CoMn$_{2}$O$_{5}$ (space group P2$_{1}$) by r2SCAN+U -> formation energy -1.73 eV atom⁻¹
LiCuMg$_{3}$Ni$_{3}$O$_{8}$ (space group R$\bar{3}$m) by r2SCAN+U -> bulk modulus B$_{0}$ 178 GPa
Ti$_{3}$Ir$_{8}$Ga (space group P4/mmm) by DFT-r2SCAN -> formation energy -0.81 eV atom⁻¹
Be$_{3}$N$_{2}$ (beryllium nitride) (space group Cmc2$_{1}$) by r2SCANh -> average volume per atom 10.4 Å³/atom; vs experiment: Be3N2 (Ia-3): volume 6.75 Å³/atom (diffraction)
Zr$_{4}$O (space group Cmce) by DFT-r2SCAN -> magnetic moment 0.00 μ_B/atom
Zr$_{2}$MoN$_{3}$ (space group Cmcm) by DFT-r2SCAN -> formation energy -1.41 eV atom⁻¹
Ag$_{5}$Ge (space group P4/mmm), spin-unpolarized by DFT-r2SCAN -> formation energy 0.10 eV atom⁻¹
Co$_{2}$O$_{3}$ (cobaltic oxide) (space group R$\bar{3}$c) by DFT-HSE06 -> computed direct band gap 3.74 eV